Calculated properties

Q: What does TM give for the lanthanum indium sulfide LaInS2 in R-3m (external pressure of 1.5 GPa)?
A: The cell volume per atom is 27.3 A^3/atom.

Task: estimate the r2SCAN+D4 result for C14H12O8S4 in P-1 (external pressure of 3 GPa).
Answer: cell volume per atom 9.4 A^3/atom
In experiments on C14H12O8S4 (P-1) at ambient pressure, the volume is 11.43 Å³/atom (100 K, diffraction).

Q: What does HSE06+D3(BJ) give for the hafnium niobium platinum sulfide HfNbPtS6 in P3m1 ((0001) biaxial strain, ε = -4.5%)?
A: The density of electronic states g(E) within roughly 0.2 eV on either side of the Fermi level is 0.168 states/eV per atom.

Task: estimate the PBEsol+SOC result for the gadolinium niobium oxide GdNbO4 in I41/a ((001) biaxial strain, ε = -1.2%).
Answer: theoretical band gap Eg 3.38 eV
In experiments on unstrained GdNbO4 (monoclinic fergusonite, C2/c), the band gap is 4.93 eV (powder, UV-vis diffuse reflectance).

Task: estimate the DFT-LDA result for Fe3Sn in Pm-3n.
Answer: density of electronic states g(E) within roughly 0.2 eV on either side of the Fermi level 0.815 states/eV per atom, electron spin polarization in an energy window around EF -28.80 % and largest local spin magnetic moment μ_spin 2.373 Bohr magnetons
When Fe3Sn (P63/mmc) is measured, the ordered moment is 2.27 μB (single crystal, for Fe, 2 K, SQUID saturation magnetisation per Fe).

Q: What does MACE-MPA-0 (machine-learned potential) give for the cobalt gallium germanide Co2Ga2Ge in P-3m1?
A: The cell volume per atom is 13.7 A^3/atom.

Task: estimate the PET-MAD-S 1.6+D3(BJ) (machine-learned potential) result for C7H4Br2O in P21/m ((010) biaxial strain, ε = +3%).
Answer: cell volume per atom 13.3 A^3/atom
In the lab, unstrained C7H4Br2O (P21/m) shows a volume of 12.96 Å³/atom (123 K, diffraction).

Task: estimate the SCAN result for Ag2PbGeO4 in I222 (external pressure of 8 GPa).
Answer: electron effective mass m* 0.72 m₀